* NaLiFe2Sb2 in P4mm: MACE-MPA-0 (machine-learned potential) (remark: without LO-TO splitting) highest-frequency Γ mode without LO–TO splitting 370 cm^-1
* Ag2BaSnS4 in C2/m: PET-OMat-S (machine-learned potential) (remark: without LO-TO splitting) highest-frequency Γ mode without LO–TO splitting 248 cm^-1
* HgSiCSe, freestanding sheet, in-plane strain: +1.5%, biaxial: PET-OMAD-S (machine-learned potential) (remark: without LO-TO splitting) highest-frequency Γ mode without LO–TO splitting 778 cm^-1
* Bi2O2Se in I4/mmm, ε_[001] = +0.75%, uniaxial: PET-OMat-S (machine-learned potential) (remark: without LO-TO splitting) highest-frequency Γ mode without LO–TO splitting 414 cm^-1
* Hg4Te3Se in P-43m: DFT-LDA (remark: without LO-TO splitting) highest-frequency Γ mode without LO–TO splitting 158 cm^-1
* VO2 in Fm-3m: MACE-MPA-0 (machine-learned potential) (remark: without LO-TO splitting) highest-frequency Γ mode without LO–TO splitting 434 cm^-1 [measured: VO2 (low-temperature phase, P21/c): highest zone-centre phonon 710 cm⁻¹ (infrared-active, E perpendicular to a_m, infrared spectroscopy)]
* In5As2Sb3 in R3m: PET-OMat-S (machine-learned potential) (remark: without LO-TO splitting) highest-frequency Γ mode without LO–TO splitting 199 cm^-1
* orthorhombic LaScO3: GGA-PBEsol (remark: without LO-TO splitting) highest-frequency Γ mode without LO–TO splitting 660 cm^-1
* Nb3Al5 in Pmmm: PET-OMAD-S (machine-learned potential) (remark: without LO-TO splitting) highest-frequency Γ mode without LO–TO splitting 358 cm^-1
* Li2MnO2 in Immm: GGA-PBEsol (remark: not the ground state; doubtful: the run may have ended in a false, metastable or unconverged electronic or spin state; without LO-TO splitting) highest-frequency Γ mode without LO–TO splitting 593 cm^-1
* half-Heusler MnPdSb: GGA-PBE (remark: without LO-TO splitting) highest-frequency Γ mode without LO–TO splitting 183 cm^-1
* InAl5P6 in P3m1: MACE-MPA-0+D3(BJ) (machine-learned potential) (remark: without LO-TO splitting) highest-frequency Γ mode without LO–TO splitting 453 cm^-1
* Ga3PSb2 in Imm2: MACE-MPA-0 (machine-learned potential) (remark: without LO-TO splitting) highest-frequency Γ mode without LO–TO splitting 337 cm^-1
* Pd2ScHg in Fm-3m: DFT-LDA (remark: without LO-TO splitting) highest-frequency Γ mode without LO–TO splitting 201 cm^-1
* TaNbCN in Pmm2: SevenNet-0 (machine-learned potential) (remark: without LO-TO splitting) highest-frequency Γ mode without LO–TO splitting 588 cm^-1
* BaLaTi2O6 in Fm-3m: DFT-LDA (remark: without LO-TO splitting) highest-frequency Γ mode without LO–TO splitting 767 cm^-1
* Tl2CdGeTe4 in I-42m, ε_[001] = -2%, uniaxial: GGA-PBEsol (remark: without LO-TO splitting) highest-frequency Γ mode without LO–TO splitting 213 cm^-1
* TaMo3S8 in P-6m2: GFN1-xTB (tight binding) (remark: without LO-TO splitting) highest-frequency Γ mode without LO–TO splitting 407 cm^-1
* ScCuSTe in Pmm2, ε_[001] = -1%, uniaxial: PET-OMat-S (machine-learned potential) (remark: without LO-TO splitting) highest-frequency Γ mode without LO–TO splitting 374 cm^-1
* TiSiC2 in P63mc: GGA-PBE (remark: without LO-TO splitting) highest-frequency Γ mode without LO–TO splitting 782 cm^-1
* FeCo2Ni in P-6m2: EAM (force field) (remark: without LO-TO splitting) highest-frequency Γ mode without LO–TO splitting 308 cm^-1
* Fe2NO5 in I41/amd: CHGNet 0.3.0 (machine-learned potential) (remark: without LO-TO splitting) highest-frequency Γ mode without LO–TO splitting 1075 cm^-1
* BaAg2ZrTe4 in Cmm2: GGA-PBEsol (remark: without LO-TO splitting) highest-frequency Γ mode without LO–TO splitting 245 cm^-1
* Co2Pd in P-3m1: GGA-PBEsol (remark: without LO-TO splitting) highest-frequency Γ mode without LO–TO splitting 298 cm^-1
* MnAl in Pm-3m: PET-OMat-S (machine-learned potential) (remark: without LO-TO splitting) highest-frequency Γ mode without LO–TO splitting 342 cm^-1
* L12 AlFe3: MACE-MPA-0 (machine-learned potential) (remark: without LO-TO splitting) highest-frequency Γ mode without LO–TO splitting 311 cm^-1
* MoNi in P4/mmm, +1.6% isotropic strain within the (001) plane: r²SCAN (remark: without LO-TO splitting) highest-frequency Γ mode without LO–TO splitting 229 cm^-1
* SrO in P4/nmm: DFT-LDA (remark: without LO-TO splitting) highest-frequency Γ mode without LO–TO splitting 388 cm^-1 [measured: SrO (Fm-3m): highest zone-centre phonon 227 cm⁻¹ (infrared dielectric response)]
* NaCa2Nb3O10 in P4/mmm: r²SCAN (remark: without LO-TO splitting) highest-frequency Γ mode without LO–TO splitting 938 cm^-1
* MgCdHg3Se5 in Imm2: r²SCAN (remark: without LO-TO splitting) highest-frequency Γ mode without LO–TO splitting 288 cm^-1
* Pd2NCl in P-4m2: PET-OMat-S (machine-learned potential) (remark: without LO-TO splitting) highest-frequency Γ mode without LO–TO splitting 643 cm^-1
* InP, +2% isotropic strain within the (001) plane: PET-OMat-S (machine-learned potential) (remark: without LO-TO splitting) highest-frequency Γ mode without LO–TO splitting 278 cm^-1 [measured: unstrained InP (zinc blende, F-43m): highest zone-centre phonon 302 cm⁻¹ (confocal micro-Raman)]